DFT results

* ZnAl2Se4 (zinc aluminum selenide) (I-42m, no. 121), +2% (110) biaxial strain, out-of-plane dimension fixed: PBEsol+D3(BJ) calculated smallest direct gap 1.745 eV; vs experiment: unstrained ZnAl2Se4 (I-4): band gap = 3.5 eV (single crystal, 298 K)
* Al2As6Ga5P (R3m, no. 160): GW (G₀W₀@HSE06) calculated smallest direct gap 2.066 eV
* Ag2PbS3SeSi (P1, no. 1): DFT-HSE06 calculated smallest direct gap 2.441 eV
* Ag2GeS4Sr (I222, no. 23): optB86b-vdW calculated smallest direct gap 0.477 eV
* GaS (gallium sulfide) (R-3m, no. 166), [11-20]–[0001] shear strain: +0.75%: BEEF-vdW calculated smallest direct gap 1.564 eV; vs experiment: GaS (3-layer polytype, R-3m): band gap = 2.55 eV (film, room-temperature photoluminescence)
* BiF4O4P3 (P1, no. 1): HSE06+D3(BJ) calculated smallest direct gap 4.495 eV, m_h* (harmonic average over directions) 1.826 m0, G_VRH 11.90 GPa, Young's modulus (Voigt–Reuss–Hill average) 29.49 GPa, VRH Poisson's ratio 0.239
* Al6Si5 (aluminum silicide) (R-3c, no. 167), -1.6% biaxial strain parallel to (0001): DFT-PBEsol calculated smallest direct gap 0.767 eV
* AlN3SiZn (P21, no. 4): GW (G₀W₀@HSE06) calculated smallest direct gap 5.973 eV
* Mg2Se4Si (Fd-3m, no. 227), at 1.5 GPa: DFT-HSE06 calculated smallest direct gap 1.059 eV
* CaF6Ge (Fm-3m, no. 225), constrained to the CaTiF6 lattice: DFT (LDA) calculated smallest direct gap 5.833 eV
* Cd5S4Te2Zn (P3m1, no. 156): HISS calculated smallest direct gap 1.011 eV, m_h* (harmonic average over directions) 0.339 m0
* BeGeNa2SSe3 (P1, no. 1), -1.5% biaxial strain parallel to (001): DD-RSH-CAM calculated smallest direct gap 3.865 eV